{"compound": "WHfO4", "space_group": "Cmmm, #65", "system": "P = 8 GPa", "method": "PET-OMat-S (machine-learned potential)", "remark": "doubtful: it relaxed to a cell whose proportions differ from the given one's by over 8%", "mean atomic volume [Å³/atom]": 12.1}
{"compound": "K2VF7", "space_group": "Pmmn, #59", "method": "PBE+U", "mean atomic volume [Å³/atom]": 16.5}
{"compound": "Ag2CO3 (silver carbonate)", "space_group": "P21/m, #11", "system": "-2.4% uniaxial deformation along [010], cell otherwise fixed", "method": "WC", "electron band mass [m0]": 0.81}
{"compound": "BiTaTe4", "space_group": "P-6m2, #187", "method": "rev-vdW-DF2", "mean density of states in a window of roughly ±0.2 eV centred on EF [states/eV per atom]": 0.896}
{"compound": "Ge3SSe2", "space_group": "I4/mmm, #139", "method": "PET-OMat-S (machine-learned potential)", "wavenumber of the lowest-lying optical phonon at the Brillouin zone centre (negative if imaginary) [1/cm]": -128.0}
{"compound": "Sr2MgMoO6", "space_group": "I4/m", "system": "-2.4% uniaxial strain along [100]", "method": "r2SCAN+D3(BJ)", "theoretical band-gap energy [eV]": 2.61, "expt.": "unstrained Sr2MgMoO6 (I4/m): band gap = 2.7 eV (powder, diffuse reflectance)"}
{"compound": "HfTi2NiSi4", "space_group": "Pm", "system": "+0.75% biaxial strain in the (100) plane", "method": "PET-OMat-S (machine-learned potential)", "strain-induced change in total energy [meV per atom]": 0.911, "half-trace of the in-plane stress tensor (compression negative) [GPa]": 1.309}
{"compound": "Ge3Si3N8", "space_group": "Pm, #6", "system": "ε_biax = -0.75% in the (001) plane", "method": "LDA", "electron band mass [m0]": 0.46}
{"compound": "Fe5B2Sn", "space_group": "I4/mcm, #140", "method": "PET-OMat-S (machine-learned potential)", "mean atomic volume [Å³/atom]": 11.4}
{"compound": "Al3Si6N11", "space_group": "P4bm, #100", "method": "PBEsol", "crystal density [g/cm^3]": 3.083, "avg. NN distance rNN [Å]": 1.756, "length of lattice vector a [Å]": 9.549, "c-axis lattice parameter [Å]": 4.766, "average first-shell bond length around the Al site [Å]": 2.225}
{"compound": "ScInN2", "space_group": "C2/m", "method": "PBE", "remark": "doubtful: it includes the strain energy of another functional's geometry", "formation energy [eV atom⁻¹]": -0.76}
{"compound": "Sc5InN6", "space_group": "C2/m, #12", "method": "PBE", "electron band mass [m0]": 0.42}
{"compound": "CaPbTi2O6", "space_group": "P4mm, #99", "system": "uniaxially strained by +1.2% along [110]", "method": "PBEsol", "directionally averaged hole effective mass (harmonic mean) [m0]": 0.848, "strain-induced change in total energy [meV per atom]": 1.122, "longitudinal stress in uniaxial tension (+) or compression (−) [GPa]": 2.554}
{"compound": "Co2AlO4 spinel", "method": "PBE", "mean atomic volume [Å³/atom]": 10.0}
{"compound": "delta′-dititanium nitride", "space_group": "I41/amd, #141", "system": "biaxially strained by -2.4% in the (001) plane, cell otherwise fixed", "method": "PBEsol", "mean density of states in a window of roughly ±0.2 eV centred on EF [states/eV per atom]": 0.383, "strain-induced change in total energy [meV per atom]": 26.31, "half-trace of the in-plane stress tensor (compression negative) [GPa]": -15.10}
{"compound": "Ga3Al2P5", "space_group": "R3m, #160", "method": "r2SCAN+D4", "mean atomic volume [Å³/atom]": 20.1}
{"compound": "WO2Cl2 (tungsten dichloride dioxide)", "space_group": "Pmc21, #26", "system": "uniaxially strained by -2% along [100]", "method": "rev-vdW-DF2", "theoretical direct band gap [eV]": 1.928, "expt.": "unstrained WO2Cl2 (Cc): band gap = 2.8 eV (UV-vis diffuse reflectance)"}
{"compound": "WSeTe", "space_group": "P-6m2", "method": "HSE06@PBE", "theoretical band-gap energy [eV]": 1.14}
{"compound": "CoNiSi4", "space_group": "C2/m, #12", "system": "ε_biax = -1.6% in the (001) plane", "method": "PBEsol", "length of lattice vector a [Å]": 12.31, "b-axis length [Å]": 3.709, "c-axis lattice parameter [Å]": 6.623, "crystal density [g/cm^3]": 5.115, "avg. NN distance rNN [Å]": 2.281, "smallest first-neighbour distance of nickel [Å]": 2.289}
{"compound": "fluorite-type LuH2", "space_group": "Fm-3m", "system": "-1% biaxial strain in the (111) plane", "method": "WC", "mean density of states in a window of roughly ±0.2 eV centred on EF [states/eV per atom]": 0.191, "⟨vF⟩ [10⁵ m/s]": 7.208}
{"compound": "Na2PtI6", "space_group": "Fm-3m", "method": "PBE", "remark": "doubtful: the gap is so narrow that the bands may be inverted", "directionally averaged hole effective mass (harmonic mean) [m0]": 0.817}
{"compound": "CdZnSe2", "space_group": "R3m, #160", "system": "ε_biax = -1% in the (0001) plane", "method": "vdW-DF-cx", "wavenumber of the lowest-lying optical phonon at the Brillouin zone centre (negative if imaginary) [1/cm]": 35.59}
{"compound": "LaScAl2O6", "space_group": "P4/nbm, #125", "method": "PBEsol", "directionally averaged hole effective mass (harmonic mean) [m0]": 2.107}
{"compound": "Mn6In2CN", "space_group": "P4/mmm, #123", "system": "ε_biax = -1.5% in the (001) plane", "method": "PBEsol", "length of lattice vector a [Å]": 3.782, "c-axis lattice parameter [Å]": 7.751, "crystal density [g/cm^3]": 8.767, "avg. NN distance rNN [Å]": 2.052, "smallest first-neighbour distance of carbon [Å]": 1.891, "longest C–X distance (X = first-shell neighbor) [Å]": 1.965}